First-principles data

DFT (LDA) gives antifluorite Li$_{2}$O (+1.6% uniaxial strain along [110]) a cell volume per atom of 7.7 Å^3/atom. As measured, unstrained Li2O (Fm-3m) has a volume of 8.23 Å³/atom (diffraction).